compound	symmetry	system	functional	result	observed
cubic CsAu	Pm3̄m, #221	-0.5% equibiaxial strain in (001)	rSCAN	volume 39.1 Å³ per atom	unstrained CsAu (Pm-3m): volume = 38.71 Å³/atom (diffraction)
Cs2AgSbCl6 double perovskite	Fm-3m	+2.4% biaxial strain in the (111) plane	GLLB-SC	theoretical band gap 2.41 eV	-
tetragonal InAl₂P₂As	I4̄m2, #119	-	PBE+D3	hole mass (harmonic mean over directions) 0.251 m_e	-
rock-salt BaS	-	+1% equibiaxial strain in (001)	DFT (r2SCAN)	density 4.179 g/cm³; mean distance to the nearest neighbour 3.199 Å; shortest distance from Ba to its first shell of neighbours 3.199 Å; longest distance from Ba to its first shell of neighbours 3.243 Å; strain normal to the (001) plane -0.353 %	unstrained BaS (Fm-3m): density = 4.25 g/cm³ (given as specific gravity)